Computed values

When NaCl-type tin arsenide is calculated with r²SCAN, the crystallographic density D<sub>x</sub> is 6.77 g cm⁻³, the atomisation energy per atom is 3.11 eV/atom and the D(E<sub>F</sub>) is 0.307 per eV per atom. When monoclinic K<sub>2</sub>AgFeI<sub>6</sub> [P2<sub>1</sub>/c, no. 14] (transition: Néel) is calculated with r2SCAN+rVV10 fit to orders, the Curie-Weiss temperature from energy mapping is -276 K, the width of the magnon spectrum from mapping the energies of magnetic orders onto a spin model is 22 meV and the magnon velocity from energy mapping is 18.3 km s⁻¹. We ran GGA-PBE on LiUIr2 [Fm-3m] and found that its magnetic moment is 0.28 μB per atom. We ran GGA-PBE on Ta2OsIrSi2 [No. 26] and found that its magnetic moment is 0.00 μB per atom. When rhombohedral GdOBr (gadolinium oxybromide) [R-3m, no. 166] is calculated with r2SCAN+rVV10, the crystallographic density D<sub>x</sub> is 6.53 g cm⁻³ and the atomisation energy per atom is 6.05 eV/atom. We ran r2SCAN+rVV10 on trigonal AuIn<sub>2</sub>SnP<sub>3</sub> [P3m1, no. 156] and found that its calculated minimum direct energy gap is 0.39 eV. We ran r²SCAN on Mn2PtGa [P4/mmm] and found that its maximum on-site magnetic moment is 3.94 μ_B, its volume magnetization μ<sub>0M</sub> is 0.00 T, its spin polarization ratio at the Fermi energy (absolute value) is 0.0 % and its energetic preference for ferromagnetism over the lowest-lying alternative ordering is -67 meV per magnetic atom. When brownmillerite dicalcium aluminate is calculated with GGA-PBE, the calculated energy gap is 3.60 eV. We ran r²SCAN on rhombohedral PaZrAs<sub>2</sub> [R-3m, no. 166] and found that its maximum on-site magnetic moment is 0.73 μ_B, its volume magnetization μ<sub>0M</sub> is 0.00 T, its spin polarization ratio at the Fermi energy (absolute value) is 0.0 % and its energetic preference for ferromagnetism over the lowest-lying alternative ordering is -15.4 meV per magnetic atom. When monoclinic Nb<sub>4</sub>O<sub>5</sub>I<sub>10</sub> [P2, no. 3] is calculated with HSE06+D3, the calculated minimum direct energy gap is 1.44 eV, the calculated E<sub>gap</sub> with SO coupling is 1.33 eV, the crystallographic density D<sub>x</sub> is 5.17 g cm⁻³ and the energy relative to the most stable decomposition products is 37 meV atom⁻¹. When tetragonal Li<sub>2</sub>TiN<sub>2</sub> [P4<sub>2</sub>/nnm, no. 134] is calculated with HSE, the cell volume per atom is 9.5 A^3/atom. We ran r²SCAN on Mg3Ru [P4/mmm] and found that its E<sub>form</sub> is 0.05 eV/atom. When α-barium pentafluoroaluminate is calculated with r²SCAN, the cell volume per atom is 13.4 A^3/atom. When it is measured, the volume is 13.55 Å³/atom (diffraction). We ran r2SCAN+rVV10 on tetragonal Ba<sub>2</sub>MgBiN [P4/mmm, no. 123] and found that its E<sub>form</sub> is -0.82 eV/atom. We ran r2SCAN+rVV10 on orthorhombic TlAuS<sub>2</sub> [Cmcm, no. 63] and found that its magnetic moment is 0.00 μB per atom. We ran r²SCAN on trigonal TiRu<sub>3</sub>Sn<sub>2</sub> [P-3m1, no. 164] and found that its magnetic moment is 0.00 μB per atom.